## InGaS2 (R3m), sheet, 4 layers
DFT-LDA results
cleavage energy Ecl: 0.3 J/m2

## Ti₂WSi₆, (100) film, about 8 Å thick ({001} on the underlying tetragonal axes), with Al for the outermost Si
DFT (PBEsol) results
density of states within about 0.2 eV of the Fermi energy: 0.337 states/eV per atom

## ferroelectric lithium metatantalate(11-20) surface, 10.4 Å film
revPBE results
conduction band minimum below the vacuum level: 2.9 eV

## titanium (Fm-3m)
DFT (PBE) results
volume: 17 Å^3/atom
experimental value: Ti (P63/mmc): volume 17.66 Å³/atom (diffraction)

## olivine-type Mg₂SnS₄, Na substitutional on Mg (site 1 of 2), 1 in 8
DFT (PBE) results
lattice parameter along the a axis: 13.25 Å
unit-cell parameter b: 7.555 Å
lattice constant c: 6.337 Å
mean dopant-site bond length (CN = 6): 2.815 Å
volume change per atom: 1.694 %

## cubic germanium(II) telluride (Fm-3m)
r2SCAN meta-GGA results
density of states within about 0.4 eV of the Fermi energy: 0.140 states/eV per atom

## WCrSi₄(100) surface (C2/m), 15.3 Å film
r2SCAN meta-GGA results
remark: doubtful
density of states within about 0.2 eV of the Fermi energy: 0.304 states/eV per atom

## demicheleite-(Cl) (BiSCl) (Pnma), neutral S-on-Cl antisite, 24-atom cell
PBE+D3(BJ) results
mean radial displacement of the defect's first coordination shell (positive outward): -0.039 Å
largest host-atom relaxation distance: 0.068 Å